Q: What does DFT-r2SCAN give for ZrN in P63/mmc?
A: The average DOS within approximately ±0.2 eV of the Fermi level is 0.284 states/eV per atom.

Task: estimate the DFT-PBE result for the (1 0 0) face of Na-Au compound Na<sub>2</sub>Au<sub>3</sub> in Immm (4.8 Å thin film).
Answer: mean nearest-neighbour distance 2.865 Å, distance between the top and bottom atomic planes of the slab 2.644 Å and min. internuclear distance 2.706 Å

Q: What does DFT-PBEsol give for the point defect C<sub>B</sub> in Ni<sub>2</sub>B (dinickel boride) in I4/mcm (1-in-8 replacement)?
A: The average DOS within approximately ±0.4 eV of the Fermi level is 0.595 states/eV per atom.

Task: estimate the PBE+D3(BJ) result for a two-dimensional crystal of hafnium zirconium sulfide Hf<sub>2</sub>ZrS<sub>6</sub> in C2/m (2-layer slab).
Answer: theoretical band gap 1.07 eV

Q: What does DFT-PBE give for the (1 1 0) face of zirconium tin sulfide ZrSnS<sub>4</sub> in Imma (10.2 Å thin film)?
A: The electron affinity χ is 5.24 eV.

Q: What does MS2 give for the point defect V<sub>O</sub>[0] (site 1 of 3) in monoclinic CDP in P2<sub>1</sub>/m (32-atom supercell, referenced to the pure elements) (remark: doubtful: it includes the strain energy of another functional's geometry)?
A: The formation energy is 3.00 eV.

Task: estimate the PBE+D3(BJ) result for Hf<sub>2</sub>P<sub>3</sub>I<sub>3</sub> in Pm.
Answer: average DOS within approximately ±0.2 eV of the Fermi level 0.197 states/eV per atom

Task: estimate the vdW-DF result for the (1 1 0) face of hafnium tin sulfide HfSnS<sub>4</sub> in Imma (5.1 Å thin film).
Answer: electron affinity χ 4.74 eV

Q: What does DFT-r2SCAN give for LiSbO<sub>3</sub> (lithium antimonate) in R-3?
A: The volume per atom is 11.2 A^3/atom.
Measurements on LiSbO3 (Pnna) find a volume of 10.78 Å³/atom (diffraction).

Q: What does PET-MAD-S 1.6 (machine-learned potential) give for the Cu-Sn compound CuSn<sub>4</sub> in Ccce (remark: doubtful)?
A: The E<sub>form</sub> is 0.11 eV per atom.

Q: What does r2SCAN+D3(BJ) give for a two-dimensional crystal of 1T-titanium diselenide (2-layer slab)?
A: The mean nearest-neighbour distance is 2.548 Å, the thickness between the outermost atoms is 9.144 Å and the mean interlayer d-spacing is 6.090 Å.

Task: estimate the DFT-r2SCAN result for In3AsSb2 in P-3m1.
Answer: average DOS within approximately ±0.2 eV of the Fermi level 0.516 states/eV per atom